{"formula": "FeCo₂Ni", "sg": "I-4m2", "case": "(001)-plane biaxial strain: +1.6%", "xc": "PBEsol", "strain normal to the (001) plane [%]": -1.981}
{"formula": "Zn₄MnSe₄Te", "sg": "I-4", "xc": "PBEsol", "electron effective mass [electron masses]": 0.08}
{"formula": "Ti₂Fe₃Al", "sg": "P4/mmm", "xc": "WC", "remark": "doubtful: the average over energy may be far from the value at the Fermi level itself, and can even change the other way", "density of states within about 0.2 eV of the Fermi level [states/eV per atom]": 0.959}
{"formula": "AsTaO4", "sg": "Cmc21", "xc": "r²SCAN+rVV10", "remark": "doubtful: it includes the strain energy of another functional's geometry", "formation energy [eV per atom]": -2.3}
{"formula": "Rb₃Cl₂Br", "sg": "P-3m1", "case": "in the K₃Cl₂Br lattice", "xc": "HSE06@PBE", "computed band gap [eV]": 6.1}
{"formula": "C₁₈F₁₂", "sg": "C2/c", "xc": "LDA", "remark": "doubtful", "electron effective mass [electron masses]": 7.09}
{"formula": "V₂Fe₂PtNi₃", "sg": "I4mm", "xc": "PBEsol", "magnetic moment [μB per atom]": 0.8}
{"formula": "Ag₂CuAl₂", "sg": "C2/m", "xc": "PET-OMat-S (machine-learned potential)", "lowest optical phonon at the zone centre (negative if imaginary) [cm⁻¹]": 75.70}
{"formula": "Ta2Nb9", "sg": "C2/m", "case": "+1.5% uniaxial strain along [001]", "xc": "r²SCAN", "lattice constant a [Å]": 13.63, "lattice constant b [Å]": 4.635, "lattice constant c [Å]": 7.287, "density [g/cm³]": 10.02, "mean distance to the nearest neighbour [Å]": 2.839, "shortest distance from Nb to its first shell of neighbours [Å]": 2.834}
{"formula": "TaSe₂", "sg": "P-6m2", "case": "shear strain of +5.4% between the [1-100] and [0001] directions", "xc": "r²SCAN+D3(BJ)", "mean distance to the nearest neighbour [Å]": 2.591, "shortest distance from Se to its first shell of neighbours [Å]": 2.590, "longest distance from Se to its first shell of neighbours [Å]": 2.597}
{"formula": "TlCu₂BiCl₆", "sg": "R-3", "xc": "HSE06", "computed smallest direct gap [eV]": 3.424}
{"formula": "MgIrSn₂", "sg": "Cmcm", "xc": "r²SCAN", "longest distance from Ir to its first shell of neighbours [Å]": 2.939}
{"formula": "C₄H₅NO₄Te", "sg": "P-1", "xc": "LDA", "computed band gap [eV]": 1.3}
{"formula": "Na₂CuCl₃", "sg": "I4/mmm", "xc": "SCAN", "computed smallest direct gap [eV]": 2.285}
{"formula": "AuCu₂Al", "sg": "F-43m", "xc": "TM", "remark": "doubtful: it includes the strain energy of another functional's geometry", "energy relative to the P4/mmm structure [meV/atom]": 11.73}
{"formula": "In₃TiSn₂N₂", "sg": "P3m1", "xc": "HSE06", "density of states within about 0.2 eV of the Fermi level [states/eV per atom]": 0.357}
{"formula": "Co₂B", "sg": "I4/mcm", "measured": "volume = 8.85 Å³/atom (diffraction)", "xc": "PBEsol", "volume [Å³ per atom]": 8}
{"formula": "Cs4ZnCdSb2H2", "sg": "Pm", "xc": "PET-OMAD-S (machine-learned potential)", "volume [Å³ per atom]": 36}
{"formula": "Cs₂CdPH", "sg": "P2₁/m", "xc": "r²SCAN", "computed band gap [eV]": 1.9}
{"formula": "Ba₂GaO₃Br", "sg": "P4/nmm", "xc": "HSE06", "remark": "doubtful: it includes the strain energy of another functional's geometry", "formation energy [eV per atom]": -2.4}
{"formula": "A15 V₃Sn", "sg": "Pm-3n", "case": "(111)-plane biaxial strain: -1%", "xc": "rev-vdW-DF2", "remark": "doubtful: the average over energy may be far from the value at the Fermi level itself, and can even change the other way", "density of states within about 0.2 eV of the Fermi level [states/eV per atom]": 1.593}
{"formula": "ErZrCo₂", "sg": "Fm-3m", "case": "(110)-plane biaxial strain: -3%", "xc": "PBEsol", "remark": "doubtful", "density of states within about 0.2 eV of the Fermi level [states/eV per atom]": 1.938, "mean Fermi velocity [10⁵ m/s]": 1.371, "spin polarisation near the Fermi level [%]": -64.74, "energy relative to the unstrained cell [meV/atom]": 18.56}
{"formula": "wurtzite CdSe", "sg": "P6₃mc", "case": "shear strain of +6.75% between the [11-20] and [0001] directions", "measured": "unstrained CdSe (P63mc): hole mass = 0.6 m_e", "xc": "r²SCAN", "hole mass (harmonic mean over directions) [m_e]": 0.275, "energy relative to the unstrained cell [meV/atom]": 5.263, "shear stress [GPa]": 0.865}
{"formula": "gray As", "case": "+1% uniaxial deformation along [1-100]", "xc": "r²SCAN+D3(BJ)", "mean transverse strain [%]": -0.421}